Simulation summary

| formula | space group | system | expt. | theory | remark | result |
|---|---|---|---|---|---|---|
| TaLi₂O₂ | P3̄m1, #164 | +4.5% shear deformation between [010] and [100] | - | GGA-PBEsol | doubtful | average DOS within approximately ±0.2 eV of the Fermi level 0.147 states/eV per atom |
| Cu2CoSn | Fm-3m | - | - | LDA | - | average DOS within approximately ±0.2 eV of the Fermi level 0.842 states/eV per atom; mean Fermi speed 3.671 10⁵ m/s; spin polarization P close to the Fermi level -42.33 %; max. atomic spin moment ms 0.767 μ_B |
| RuVSi4 | P4/mmm | - | - | r²SCAN | - | average DOS within approximately ±0.2 eV of the Fermi level 0.455 states/eV per atom |
| PbSc₂CuO₆ | P6̄m2, #187 | - | - | GGA-PBE | - | average DOS within approximately ±0.2 eV of the Fermi level 0.310 states/eV per atom; spin polarization P close to the Fermi level 31.55 %; max. atomic spin moment ms 0.154 μ_B |
| Sn₄Cu₃Au | C2/m, #12 | (001) in-plane biaxial strain of +1.6% | - | r²SCAN | - | average DOS within approximately ±0.2 eV of the Fermi level 0.316 states/eV per atom; elastic strain energy 4.539 meV per atom; average in-plane stress (tensile positive) 2.239 GPa |
| Sn₂Si | Imma, #74 | ε_[010] = -0.5%, uniaxial | - | vdW-DF | - | average DOS within approximately ±0.2 eV of the Fermi level 0.111 states/eV per atom; elastic strain energy 0.185 meV per atom; uniaxial stress (+ tensile, − compressive) -0.347 GPa |
| AuSb2GaSe5 | P3m1 | - | - | r²SCAN+rVV10 | - | average DOS within approximately ±0.2 eV of the Fermi level 0.200 states/eV per atom |
| TaNbC2 | P4/mmm | - | - | GGA-PBEsol | - | average DOS within approximately ±0.2 eV of the Fermi level 0.332 states/eV per atom |
| LaIn₃ | P4/mmm, #123 | fixed Li₃La cell | - | PBE+D3(BJ) | doubtful | average DOS within approximately ±0.2 eV of the Fermi level 0.681 states/eV per atom; mean Fermi speed 5.166 10⁵ m/s |
| L12 Ni3Pt | Pm-3m | - | - | r²SCAN | - | average DOS within approximately ±0.2 eV of the Fermi level 1.224 states/eV per atom; mean Fermi speed 2.971 10⁵ m/s; spin polarization P close to the Fermi level -75.31 %; max. atomic spin moment ms 0.838 μ_B |
| VNbWSi₆ | P2, #3 | - | - | rev-vdW-DF2 | doubtful: the k-mesh, or the interpolation on it, may be too coarse | average DOS within approximately ±0.2 eV of the Fermi level 0.369 states/eV per atom |
| L12 FeNi₃ | Pm3̄m, #221 | under biaxial strain of +3% in the (001) plane, other dimensions fixed | unstrained FeNi3 (Pm-3m): ordered moment = 2.97 μB (for Fe, neutron diffraction) | GGA-PBEsol | - | average DOS within approximately ±0.2 eV of the Fermi level 0.782 states/eV per atom; spin polarization P close to the Fermi level -59.68 %; max. atomic spin moment ms 2.902 μ_B; elastic strain energy 26.27 meV per atom; average in-plane stress (tensile positive) 12.42 GPa |
| Ti₂ZrHfN₄ | R3m, #160 | under biaxial strain of +3% in the (0001) plane, other dimensions fixed | - | GGA-PBE | - | average DOS within approximately ±0.2 eV of the Fermi level 0.384 states/eV per atom; elastic strain energy 33.37 meV per atom; average in-plane stress (tensile positive) 15.71 GPa |
| TiAl3-type Ga₃Ta | - | - | - | PW91 | - | average DOS within approximately ±0.2 eV of the Fermi level 0.218 states/eV per atom |
| SiTiN2F2 | Cmmm | - | - | PBE+D3(BJ) | - | average DOS within approximately ±0.2 eV of the Fermi level 0.411 states/eV per atom |
| W₂RbO₆ | Fm3̄m, #225 | (001) in-plane biaxial strain of +1.5% | - | GGA-PBEsol | - | average DOS within approximately ±0.2 eV of the Fermi level 0.151 states/eV per atom; elastic strain energy 9.917 meV per atom; average in-plane stress (tensile positive) 8.133 GPa |
| CPb₃ | P4̄m2, #115 | (001) in-plane biaxial strain of +2% | - | GGA-PBEsol | - | average DOS within approximately ±0.2 eV of the Fermi level 0.538 states/eV per atom; mean Fermi speed 6.473 10⁵ m/s; average in-plane stress (tensile positive) 1.229 GPa |
| Ga₃Sb₂As | P3m1, #156 | - | - | WC | doubtful | average DOS within approximately ±0.2 eV of the Fermi level 0.031 states/eV per atom |
| Mn2GaAl2Ge | P4mm | - | - | GGA-PBEsol | - | average DOS within approximately ±0.2 eV of the Fermi level 0.301 states/eV per atom; spin polarization P close to the Fermi level -3.37 %; max. atomic spin moment ms 1.979 μ_B |
| PdNi₃ | Fm3̄m, #225 | - | - | LDA | - | average DOS within approximately ±0.2 eV of the Fermi level 1.856 states/eV per atom; mean Fermi speed 2.101 10⁵ m/s; spin polarization P close to the Fermi level -55.27 %; max. atomic spin moment ms 0.594 μ_B |
| Al₃W | I4/mmm, #139 | - | - | rev-vdW-DF2 | - | average DOS within approximately ±0.2 eV of the Fermi level 0.673 states/eV per atom; mean Fermi speed 3.873 10⁵ m/s |
| MoTiN₂ | P3̄m1, #164 | fixed HfMoN₂ cell | - | r²SCAN | doubtful | average DOS within approximately ±0.2 eV of the Fermi level 0.287 states/eV per atom |
| hcp Rb | P63/mmc | - | - | WC | - | average DOS within approximately ±0.2 eV of the Fermi level 0.907 states/eV per atom |
| CoFe₇ | Pmmm, #47 | - | - | vdW-DF-C09 | doubtful | average DOS within approximately ±0.2 eV of the Fermi level 1.266 states/eV per atom; spin polarization P close to the Fermi level -1.17 %; max. atomic spin moment ms 1.798 μ_B |
| LaB₆ | Pm3̄m, #221 | at p = 2 GPa | - | LDA | - | average DOS within approximately ±0.2 eV of the Fermi level 0.133 states/eV per atom |
| WTi | Pm3̄m, #221 | ε_[111] = +2.4%, uniaxial | - | GGA-PBE | - | average DOS within approximately ±0.2 eV of the Fermi level 1.704 states/eV per atom; mean Fermi speed 4.343 10⁵ m/s; elastic strain energy 4.381 meV per atom; uniaxial stress (+ tensile, − compressive) 3.667 GPa |
| BiCuS₃ | R3̄c, #167 | at p = 6 GPa | - | GGA-PBE | doubtful | average DOS within approximately ±0.2 eV of the Fermi level 0.361 states/eV per atom |
| NbTaCN | Pmm2, #25 | ε_[010] = -1%, uniaxial | - | GGA-PBEsol | - | average DOS within approximately ±0.2 eV of the Fermi level 0.519 states/eV per atom |
| CoFe₃B₄ | Pm, #6 | - | - | GGA-PBE | - | average DOS within approximately ±0.2 eV of the Fermi level 0.691 states/eV per atom; spin polarization P close to the Fermi level -73.74 %; max. atomic spin moment ms 1.219 μ_B |
| Co₆MoW | P6̄m2, #187 | - | - | GGA-PBE | - | average DOS within approximately ±0.2 eV of the Fermi level 0.716 states/eV per atom; spin polarization P close to the Fermi level -12.80 %; max. atomic spin moment ms 0.410 μ_B |
| NiLaSi | I4₁md, #109 | (001) in-plane biaxial strain of -2% | - | GGA-PBEsol | - | average DOS within approximately ±0.2 eV of the Fermi level 0.733 states/eV per atom |
| Ga₄Ru₃ | C2/m, #12 | - | - | r²SCAN | - | average DOS within approximately ±0.2 eV of the Fermi level 0.699 states/eV per atom |